Computed values

Compound	Symmetry	System	Theory	Remark	Theoretical energy gap [eV]	expt.
trigonal In2GaAlP4	No. 156	-	HSE06@PBE	-	1.4	Al0.25Ga0.25In0.5P (alloy, F-43m): band gap 2.25 eV (disordered alloy, at direct-indirect crossover composition)
monoclinic SrSnS2(010) surface	No. 14	t_film = 17.5 Å	rSCAN	-	1.8	-
rhombohedral MnCrIr6Si8	No. 146	-	DFT-LDA	-	0.0	-
rhombohedral Gd2O3(0001) surface	No. 167	t_film = 10.1 Å	GGA-PBEsol	-	1.7	bulk Gd2O3 (bixbyite, Ia-3): band gap 5.3 eV
orthorhombic BaSrTi2O6	No. 25	-	B3LYP	-	3.9	Ba0.5Sr0.5TiO3 (alloy, Pm-3m): optical gap 3.2 eV (film, spin-coated at 8000 rpm on Si(100), annealed 850 C, reflectance Tauc plot)
Cd4Te3S	P-43m	-	HSE06@PBE	-	1.2	-
orthorhombic PdNiGeSi(100) surface	No. 31	t_film = 7.0 Å	r²SCAN	-	0.0	-
In3GaTe4	I-42m	(100) surface, 12.4 Å film	GGA-PBEsol	doubtful: the gap is so narrow that the bands may be crossed or inverted	0.1	-
tetragonal WS3	No. 130	ultrathin sheet, 2-layer	HSE06@PBE	-	1.6	-
rhombohedral InGaPAs	No. 160	-	DFT-LDA	-	0.3	-
GaSb	-	-	r2SCAN+D4	-	0.5	band gap 0.7 eV (ZnS type, 298 K)
monoclinic WP2	-	-	PW91	-	0.0	WP2 (Cmc21): band gap 0 eV (a metal, no gap)
orthorhombic Zn3SSe2	No. 36	-	rSCAN	-	2.2	-
monoclinic Bi2Sb2S3Te3(010) surface	No. 8	t_film = 8.3 Å	HSE	-	1.6	-
CdCl2	R-3m	-	HSE06@PBE	-	4.8	band gap 6.4 eV (single crystal, near-normal-incidence reflectance)
monoclinic KSbS2(001) surface	No. 15	t_film = 5.9 Å	HSE06@PBE	-	2.2	bulk KSbS2 (C2/c): band gap 1.67 eV (polycrystal, 300 K, database entry flagged as not calculated)
Sb2SeS2	-	ultrathin sheet	HSE06@PBE	-	1.6	-
beta-Ge3N4(0001) surface	-	t_film = 6.2 Å	HSE06@PBE	-	2.1	-
CsKAgBiI5Br	Imm2	-	HSE06@PBE	-	1.4	-
rucklidgeite (PbBi2Te4)	-	ultrathin sheet, 1 monolayer	GGA-PBE	-	0.9	PbBi2Te4 (R-3m): band gap 0.23 eV (an indirect gap, at 17 K, by angle-resolved photoemission, on a single crystal)
ferroelectric LiNbO3	R3c	-	GGA-PBE	-	3.5	optical gap 3.79 eV
monoclinic Li2SeO4	No. 14	-	GGA-PBE	-	4.3	-
monoclinic TaAsP(100) surface	No. 12	t_film = 12.1 Å	HSEsol	-	0.0	-
Au(110) surface	-	t_film = 7.2 Å	GGA-PBE	-	0.0	bulk Au (Fm-3m): band gap 0 eV (a metal, no gap)